* magnesium cobaltite (MgCo2O4) (Pmmn, No. 59): PBE average electron effective mass 1.06 m_e
* WMoTe4, sheet, -0.8% biaxial strain in its plane: r2SCAN orientationally averaged effective hole mass (harmonic average) 0.506 m_e, strain energy E_s 1.788 meV per atom, average in-plane stress (tensile positive) -0.915 N/m
* NbZr2TiO8 (C2/m, No. 12): PBEsol highest spin magnetic moment among all atomic sites 0.237 μB
* 3C-SiC (F-43m), +2.4% uniaxial strain along [001]: PBEsol static dielectric constant κ 10; vs experiment: unstrained SiC (3C, F-43m): static permittivity = 9.7 (298 K)
* Ta2Re2S5Te3 (Cm, No. 8): LDA (remark: doubtful: it includes the strain energy of another functional's geometry) heat of formation -0.7 eV/atom
* gray tin (elemental tin): r2SCAN K_0 43 GPa; vs experiment: bulk modulus = 42.5 GPa (semiconducting form)
* Y2ScGaN4 (R-3m, No. 166): PET-OMat-S (machine-learned potential) cell volume per atom 13 Å^3/atom
* Pt6AgIn (P4/mmm, No. 123), +2% biaxial strain in the (110) plane, other dimensions held: MACE-MPA-0 (machine-learned potential) strain energy E_s 15.32 meV per atom, mean in-plane stress (negative in compression) 7.177 GPa
* Nb2CN (Pm): r2SCAN+D3(BJ) DOS within ~0.4 eV of E_F 0.341 states/eV per atom
* LiAsSe2 (Cc): r2SCAN calculated smallest valence-to-conduction band gap at the same k-point 0.979 eV; vs experiment: band gap = 1.06 eV (powder)
* niobium stannide (Nb3Sn) (Pm-3n, No. 223), on the lattice of Nb3Ge: PBEsol average nearest-neighbor distance 2.627 Å, mean distance d_avg of the 12 nearest atoms from the Sn site 2.853 Å
* WHfTe4, sheet, +1% biaxial strain in its plane: SCAN electron work function 5.3 eV